Cu6CoMo4O16 in F-43m; r2SCAN+U; V/N 50.9 A^3/atom
Hf3Te5 in C2/m; r2SCAN+rVV10; V/N 28.6 A^3/atom
Cr7Ge in Im-3m; r²SCAN; V/N 13.2 A^3/atom
Co3Ga2 in R-3m; r2SCAN+rVV10; V/N 11.5 A^3/atom
Cs5Au5HgBi4 in P2/c; r²SCAN; V/N 42.2 A^3/atom
MnSe2Zn in Pmn21; r2SCAN+rVV10; V/N 23.5 A^3/atom
CoFeMg3S5 in P1; r²SCAN; V/N 21.2 A^3/atom
K3LiO4Si in P21/c; r²SCAN; V/N 15.2 A^3/atom [experiment: volume 15.41 Å³/atom (diffraction)]
Ba2OsC2 in Fmmm; r²SCAN; V/N 22.9 A^3/atom
NbRh3Bi12 in R-3; r²SCAN; V/N 29.6 A^3/atom
PbS4W in I41/a; r2SCAN+rVV10; V/N 25.1 A^3/atom
Mo2O7Zr in P21/c; r2SCAN+rVV10; V/N 11.6 A^3/atom
C5Th4 in I-42d; r²SCAN; V/N 16.9 A^3/atom
B8Mn2NbZr in P2/m; r²SCAN; V/N 8.7 A^3/atom
Ag2O5SbSc in Pnna; r2SCAN+rVV10; V/N 12.9 A^3/atom
Al2BeInN5Si in Cc; HSE06; V/N 10.3 A^3/atom
FeLiO4Si in C2221; r²SCAN; V/N 12.2 A^3/atom
Ag2Au4Ra in P-1; r²SCAN; V/N 22.7 A^3/atom
FeNi3GaGe3 in Pm; PBEsol; V/N 13.0 A^3/atom
AgAl2Cr in P4/mmm; r²SCAN; V/N 15.5 A^3/atom
BaMo2O7 in P-1, non-spin-polarized; r²SCAN; V/N 15.4 A^3/atom
Lu2Zn2O5 in R-3m; r²SCAN; V/N 12.8 A^3/atom
FeHf2N5Zr in C2/m; r²SCAN; V/N 12.2 A^3/atom
Be2Mg3N4OSi in P3m1; r²SCAN; V/N 8.2 A^3/atom